LiBaBi (P$\bar{6}$m2) was studied in DFT (PBE), where its calculated lowest direct bandgap equals 0.398 eV.
Within DFT (PBE), galena (PbS) (Fm-3m) (-1.5% biaxial strain in the (001) plane) is found to have a mass per unit volume of 7.542 g/cm^3, an average distance from each atom to its closest neighbor of 2.956 angstrom, a shortest Pb nearest-neighbour distance of 2.956 angstrom, a d$_{max}$ from Pb to its first coordination shell of 3.014 angstrom and an out-of-plane strain normal to (001) of 0.416 %. As measured, unstrained PbS (galena, Fm-3m) has a density of 7.6 g/cm³.
Na2LiNi3O6 (P-1) (-4.5% biaxial strain in the (010) plane) was studied in PET-OMat-S (machine-learned potential), where its strain energy per atom equals 27.84 meV atom⁻¹ and its average in-plane stress (tensile positive) equals -11.08 GPa.
Within DFT (PBE), Ir$_{2}$PtNiSi$_{4}$ (Pm) is found to have a volume of 14.2 A^3/atom.
defect chalcopyrite ZnGa$_{2}$S$_{4}$ (+2% biaxial strain in the (001) plane, other dimensions held) was studied in AM05, where its reciprocal of the direction-averaged inverse hole effective mass equals 0.484 m0, its strain energy per atom equals 4.647 meV atom⁻¹ and its average in-plane stress (tensile positive) equals 1.810 GPa.
Ag$_{2}$MnCoO$_{3}$ (P2$_{1}$2$_{1}$2$_{1}$) was studied in PBE+U, where its volume equals 15.2 A^3/atom.
Within DFT (PBEsol), GeSi3O8 (P3m1) is found to have a ΔH$_{f}$ of -2.54 eV atom⁻¹.
MgHgSeTe (R3m) (-4.5% uniaxial strain along [1-100]) was studied in DFT (r2SCAN), where its volume equals 30.5 A^3/atom.
geikielite (MgTiO$_{3}$) (R$\bar{3}$) (at 2.5 GPa) was studied in DFT-LDA (remark: doubtful), where its CBM effective mass equals 3.47 m0.
Within DFT-LDA, wurtzite ZnO (P63mc) is found to have a calculated E$_{gap}$ of 0.73 eV. In experiments on it, the band gap is 3.3 eV (adamantine, 300 K).
ZrTiSiGe (Pm) was studied in DFT (PBEsol), where its volume equals 16.5 A^3/atom.
Within DFT (PBEsol), BaPd$_{2}$Sb$_{2}$ (P4/mmm) (+2% biaxial strain in the (001) plane) (remark: without LO-TO splitting) is found to have a maximum zone-center phonon frequency (no LO-TO splitting) of 180 1/cm.
Within DFT-LDA, AuInCr$_{4}$Se$_{8}$ (F$\bar{4}$3m) is found to have a net magnetization of 0.85 Bohr magnetons per atom.
Within DFT (PBEsol), RbAu$_{4}$Cd$_{6}$ (P$\bar{6}$m2) is found to have a ΔH$_{f}$ of -0.17 eV atom⁻¹.
L12 Pt3In (Pm-3m) was studied in DFT (PBEsol), where its D(E) averaged from about 0.2 eV below to about 0.2 eV above E$_{F}$ equals 0.741 states/eV per atom and its mean Fermi velocity ⟨v$_{F}$⟩ equals 3.975 10⁵ m/s.
Within DFT (PBEsol), Ta$_{2}$Mo (Fmmm) (on the lattice of W2Mo) is found to have a D(E) averaged from about 0.2 eV below to about 0.2 eV above E$_{F}$ of 0.814 states/eV per atom, a mean Fermi velocity ⟨v$_{F}$⟩ of 6.201 10⁵ m/s, a free-carrier plasma energy averaged over all directions of 8.463 eV and a direction-averaged ρλ of 5.345 10⁻¹⁶ Ω m².
hexagonal Y$_{2}$O$_{3}$ (P$\bar{3}$m1) (+4.5% shear strain between [11-20] and [0001]) was studied in DFT (PBEsol), where its average distance from each atom to its closest neighbor equals 2.243 angstrom, its shortest O nearest-neighbour distance equals 2.184 angstrom and its d$_{max}$ from O to its first coordination shell equals 2.615 angstrom.
CdO (F-43m) (+1.5% biaxial strain in the (001) plane) was studied in DFT-LDA, where its strain energy per atom equals 0.598 meV atom⁻¹ and its average in-plane stress (tensile positive) equals 0.420 GPa.
Within DFT (PBE), chalcopyrite CuInS$_{2}$ (-1% biaxial strain in the (100) plane) is found to have a unit cell dimension c of 11.12 angstrom, a mass per unit volume of 4.640 g/cm^3, an average distance from each atom to its closest neighbor of 2.371 angstrom, a shortest In nearest-neighbour distance of 2.513 angstrom, a d$_{max}$ from In to its first coordination shell of 2.515 angstrom and an out-of-plane strain normal to (100) of 1.284 %. In the lab, unstrained CuInS2 (roquesite, I-42d) shows a density of 4.74 g/cm³ (X-ray density). In the lab, unstrained CuInS2 (I-42d) shows a = 5.523, c = 11.133 Å (diffraction).
Mg5ZnO6 (C2/m) was studied in rigid-ion Morse (force field), where its volume equals 9.4 A^3/atom.
Within MACE-MPA-0 (machine-learned potential), Ir$_{3}$Ag$_{3}$Sb$_{2}$ (P4mm) is found to have a bulk modulus of 106 GPa.
Within rigid-ion Morse (force field), MgZnO$_{2}$ (P3m1) (-1.5% biaxial strain in the (11-20) plane) is found to have a volume of 11.7 A^3/atom.
cubic ScN was studied in DFT (r2SCAN), where its volume equals 11.4 A^3/atom. Experiment gives ScN (Fm-3m) a volume of 11.39 Å³/atom (diffraction).
L12 Ni3Fe (Pm-3m) (+0.5% uniaxial strain along [001]) was studied in EAM (force field), where its volume equals 10.4 A^3/atom. In the lab, unstrained Ni3Fe (Pm-3m) shows a volume of 11.14 Å³/atom (diffraction).
IrCo$_{2}$Ag (P4/mmm) (on the lattice of TaCo2Ag) was studied in DFT (PBE), where its average distance from each atom to its closest neighbor equals 2.626 angstrom and its average distance from the Ir site to its 12 nearest neighbors equals 2.698 angstrom.
Within rev-vdW-DF2, ZnSnPAs (Pmm2) (+0.5% uniaxial strain along [010]) is found to have a strain energy per atom of 0.206 meV atom⁻¹ and an axial stress under uniaxial loading (tensile positive) of 0.455 GPa.
In$_{4}$PAs$_{2}$Sb (Pm) (-3% uniaxial strain along [010]) was studied in MACE-MPA-0 (machine-learned potential), where its strain energy per atom equals 4.816 meV atom⁻¹ and its axial stress under uniaxial loading (tensile positive) equals -1.695 GPa.
HfTi$_{3}$O$_{8}$ (P2) (+1% uniaxial strain along [001]) was studied in MACE-MPA-0 (machine-learned potential), where its volume equals 11.1 A^3/atom.
Within DFT (PBEsol), NaLaHfSnO$_{6}$ (I$\bar{4}$) (-0.8% uniaxial strain along [110]) is found to have a calculated E$_{gap}$ of 4.04 eV.
In$_{6}$N$_{5}$P (P3m1) (+0.8% biaxial strain in the (0001) plane) was studied in DFT (PBEsol), where its volume equals 17.0 A^3/atom.
Within PET-OMAD-S (machine-learned potential), Ge$_{2}$HfSiN$_{4}$O$_{2}$ (P1) is found to have a volume of 14.7 A^3/atom.
CdSnO$_{3}$ (C2/m) was studied in DFT (r2SCAN), where its shortest Sn nearest-neighbour distance equals 1.986 angstrom and its d$_{max}$ from Sn to its first coordination shell equals 2.248 angstrom.